## TiNbCN (Cm, No. 8), +1.5% biaxial strain in the (001) plane
r²SCAN results
volume per atom: 11 Å3/atom

## Mo3P (I-42m), -2.25% uniaxial strain along [001], other dimensions held
r2SCAN+D3(BJ)-ATM results
density of states within about 0.4 eV of the Fermi energy: 0.633 states/eV per atom

## Sn2Ge2Se3Te (Pm, No. 6), +0.8% uniaxial strain along [010]
rev-vdW-DF2 results
average strain perpendicular to the loading direction: -0.268 %

## Ga2PSb (P-4m2, No. 115), -1.2% biaxial strain in the (001) plane
PBE results
elastic strain energy: 2.486 meV per atom
average in-plane stress (tensile positive): -1.246 GPa

## α-V2O5 (Pmmn, No. 59), -1.2% biaxial strain in the (001) plane
PBEsol results
calculated direct band gap: 2.049 eV
measured: unstrained V2O5 (Pmmn): smallest direct gap = 2.3 eV (powder, diffuse reflectance)

## Cd2SSe (P3m1), +0.75% biaxial strain in the (11-20) plane
HSE06@PBE results
calculated band gap Eg: 1.5 eV

## MoSiC2 (P6_3mc, No. 186), -1% biaxial strain in the (10-10) plane
PBEsol results
density of states within about 0.2 eV of the Fermi energy: 0.346 states/eV per atom
elastic strain energy: 3.171 meV per atom
average in-plane stress (tensile positive): -4.314 GPa

## Mo4S7Se (P3m1, No. 156), -0.5% biaxial strain in the (0001) plane
PBE+D3(BJ) results
lattice parameter a: 3.147 angstrom
c-axis lattice parameter: 24.33 angstrom
crystallographic density Dx: 5.466 g/cm^3
mean nearest-neighbour distance: 2.407 angstrom
shortest center-to-vertex distance in the Mo coordination polyhedron: 2.391 angstrom
maximum first-shell bond length around molybdenum: 2.511 angstrom

## Sr2VSnS6 (P-3m1, No. 164), at 3 GPa
PBE results
density of states within about 0.2 eV of the Fermi energy: 0.311 states/eV per atom
spin polarization near EF: 92.59 %
maximum local spin moment: 1.076 μB

## Cu2NiSn (Amm2, No. 38), +2.25% uniaxial strain along [100]
PBEsol results
density of states within about 0.2 eV of the Fermi energy: 0.423 states/eV per atom
elastic strain energy: 3.510 meV per atom
longitudinal stress in uniaxial tension (+) or compression (−): 3.818 GPa

## In3Ga3Al2As8 (P3m1, No. 156)
PET-OMat-S (machine-learned potential) results
elastic constant C44: 26.71 GPa

## ZrSi3O8 (Cmmm, No. 65)
rigid-ion Morse (force field) results
volume per atom: 9 Å3/atom

## BaSnHfTiO6 (F-43m, No. 216)
r²SCAN results
min. optical phonon freq. at Γ (imag. as negative): -151.0 cm^-1

## HgCd3S4 (P3m1, No. 156)
PBE results
crystallographic density Dx: 5.249 g/cm^3
mean nearest-neighbour distance: 2.574 angstrom
lattice parameter a: 4.212 angstrom
c-axis lattice parameter: 13.71 angstrom
Cd-site bond length averaged over the 4 nearest neighbours: 2.572 angstrom

## Li2TaNbO6 (C2, No. 5), +2% uniaxial strain along [010], other dimensions held
PBEsol results
mean nearest-neighbour distance: 1.975 angstrom
shortest center-to-vertex distance in the Nb coordination polyhedron: 1.947 angstrom
maximum first-shell bond length around niobium: 2.048 angstrom

## HfZrVN3 (P3m1, No. 156), +4.5% shear strain between [11-20] and [0001]
PBE results
remark: doubtful
density of states within about 0.2 eV of the Fermi energy: 0.522 states/eV per atom
elastic strain energy: 12.60 meV per atom
shear stress: 8.201 GPa

## Ag6GeCrS8 (Pm, No. 6), +1% biaxial strain in the (010) plane
PET-OMAD-S (machine-learned potential) results
volume per atom: 21 Å3/atom

## In2SbBi (P4mm, No. 99), at 6 GPa
PBE+D3(BJ) results
lattice parameter a: 4.797 angstrom
c-axis lattice parameter: 4.431 angstrom
crystallographic density Dx: 9.127 g/cm^3
mean nearest-neighbour distance: 3.026 angstrom

## rock-salt ZrN (Fm-3m)
r²SCAN results
volume per atom: 12 Å3/atom
measured: volume = 11.99 Å³/atom (diffraction)

## Co2Pt5NiSi8 (Cm, No. 8), -1% uniaxial strain along [100]
PBEsol results
lattice parameter a: 11.62 angstrom
b: 6.959 angstrom
c-axis lattice parameter: 5.356 angstrom
crystallographic density Dx: 10.55 g/cm^3
mean nearest-neighbour distance: 2.315 angstrom
shortest center-to-vertex distance in the Ni coordination polyhedron: 2.324 angstrom

## HfZr3O8 (Pmm2), -1.2% uniaxial strain along [001]
HSE06@PBE results
calculated band gap Eg: 6.1 eV

## YBr (P-3m1)
r2SCAN+D3(BJ) results
remark: doubtful: the cell is unstable against strain in DFT
elastic constant C11: 34.10 GPa
elastic constant C12: 52.56 GPa
elastic constant C13: 9.31 GPa
elastic constant C33: 38.36 GPa
elastic constant C44: 2.49 GPa

## Fe2GaSb (P2_1, No. 4), -2.4% biaxial strain in the (001) plane
PBE results
volume per atom: 14 Å3/atom

## PbFCl-type CaFCl, +1.2% biaxial strain in the (100) plane
AM05 results
volume per atom: 17 Å3/atom
measured: unstrained CaFCl (P4/nmm): volume = 17.23 Å³/atom (diffraction)